DFT results

DFT-r2SCAN predicts that GdCuS2 (P21/c) has a cell volume per atom of 18.9 Å3/atom. When it is measured, the volume is 18.79 Å³/atom (diffraction).
DFT-r2SCAN gives LaRhP (I41md) (element: H) a mean binding energy of hydrogen in the interstices of 0.34 eV atom⁻¹, a volume expansion upon H insertion of 2.1 %, a moles of H atoms taken up per mole of host formula units of 0.5, an energy above the convex hull of competing phases when fully loaded with hydrogen of -11 meV atom⁻¹ and a ΔV per inserted H atom of 2.6 Å^3.